Pb5SSe4 (I4/mmm) / MACE-MPA-0 (machine-learned potential) / G_Hill 22.11 GPa / Hill Young's modulus EH 56.89 GPa / c11 72.02 GPa / c12 43.48 GPa / c13 17.36 GPa / c33 99.36 GPa
YScAu2Ga2 (C2/m) / hybrid DFT (HSE06) / computed Eg 0.00 eV
SrB2C2 (I4/mcm) / PBEsol0 / computed Eg 1.44 eV
MgZr₃ (I4/mmm) / DFT (r2SCAN) / volume 22.5 A^3/atom
TaNb2P3 (Imm2) / DFT (PBEsol) / formation energy per atom -1.08 eV/atom
WNb₂C₃ (Amm2), on the lattice of WMo2C3 / hybrid DFT (HSE06) / N(E) within ~0.2 eV of EF 0.410 states/eV per atom
ZrAs₂O₆F₂ (P-3m1) / HSE06+D3 (remark: without LO-TO splitting) / top zone-centre optical mode 1047 cm⁻¹
MgSiSe3 (R-3) / DFT (PBEsol) / lowest Γ-point phonon frequency excluding acoustic modes (imaginary reported as negative) 100.3 cm⁻¹
Ba2PtO4 (Pbam) / DFT (PBEsol) / volume 15.8 A^3/atom
PbSnSSe (P2/m), -1.5% uniaxial strain along [100], other dimensions held / PET-OMat-S (machine-learned potential) (remark: without LO-TO splitting) / top zone-centre optical mode 197 cm⁻¹
ZrTiS₆ (Pm) / optB88-vdW / formation energy per atom -1.39 eV/atom
Ru3HgSiGe (I4/mmm) / PET-OMat-S (machine-learned potential) / bulk elastic modulus 181 GPa
Lu₂BiSbO₈ (C2) / DFT (r2SCAN) (remark: without LO-TO splitting) / top zone-centre optical mode 705 cm⁻¹
Ti₂PtAgAl₂ (P-6m2) / DFT (PBEsol) (remark: without LO-TO splitting) / top zone-centre optical mode 328 cm⁻¹
BaRhAg₂ (R-3m) / MACE-MPA-0 (machine-learned potential) (remark: without LO-TO splitting) / top zone-centre optical mode 170 cm⁻¹
Ca4O3S (I-42m), at 12 GPa / DFT (PBEsol) / lowest Γ-point phonon frequency excluding acoustic modes (imaginary reported as negative) 169.8 cm⁻¹ / average ε∞ 4.251 / mean long-wavelength refractive index 2.062 / extraordinary minus ordinary refractive index -0.072
NaTlIn₂Cl₄ (P2/m) / SevenNet-0 (machine-learned potential) / volume 30.9 A^3/atom
Cd₂Mg₂S₃Se (Pmm2) / HISS+SOC / computed Eg 3.20 eV
zinc-blende BeSe (F-43m) / SOGGA / volume 16.8 A^3/atom
ZrPt₂S₂Te₄ (P3m1), at 1 GPa / r²SCAN+rVV10 / N(E) within ~0.2 eV of EF 0.387 states/eV per atom
LaCo₂SiGe (I4mm) / mBEEF / N(E) within ~0.2 eV of EF 0.537 states/eV per atom
K₂NaBi (P6₃/mmc), -1% biaxial strain in the (0001) plane / DFT (PBEsol) / lowest Γ-point phonon frequency excluding acoustic modes (imaginary reported as negative) 32.19 cm⁻¹
Ag2PbO2 (C2/c), -1.2% biaxial strain in the (010) plane / DFT (r2SCAN) / volume 17.6 A^3/atom; vs measured: unstrained Ag2PbO2 (C2/c): volume 17.34 Å³/atom (diffraction)
SrLaPS (R3m) / DFT (PBEsol) (remark: without LO-TO splitting) / top zone-centre optical mode 263 cm⁻¹
Sn₃O₄ (P2₁/c) / rVV10 / volume 17.2 A^3/atom
CuHfN₂ (P3m1) / DFT (PBEsol) / N(E) within ~0.2 eV of EF 0.868 states/eV per atom / average Fermi velocity 2.602 10⁵ m/s / G_Hill 74.30 GPa / Hill Young's modulus EH 198.8 GPa / c11 347.3 GPa / c12 160.2 GPa
V3PtN (Pm-3m) / vdW-DF3-opt2 / lowest Γ-point phonon frequency excluding acoustic modes (imaginary reported as negative) 149.7 cm⁻¹
CdHgZn₂Se₄ (Cm), -1% uniaxial strain along [100] / hybrid DFT (HSE06) / lattice parameter a 15.33 Å / b 4.189 Å / length of lattice vector c 7.273 Å / ρ 6.069 g/cm^3 / mean nearest-neighbour (NN) spacing 2.519 Å / minimum first-shell distance around Cd 2.633 Å
K₄SiCN₄ (C2/m) / DFT (PBEsol) (remark: without LO-TO splitting) / top zone-centre optical mode 1943 cm⁻¹
InGa2N3 (Imm2), +1% biaxial strain in the (100) plane / hybrid DFT (HSE06) / computed Eg 1.75 eV
Ta₂ZnAl (Amm2), +3% biaxial strain in the (001) plane, other dimensions held / PET-MAD-S 1.6 (machine-learned potential) / lowest Γ-point phonon frequency excluding acoustic modes (imaginary reported as negative) 72.57 cm⁻¹
CoPS (Pmn2₁) / hybrid DFT (HSE06) (remark: doubtful) / me* 0.66 m_e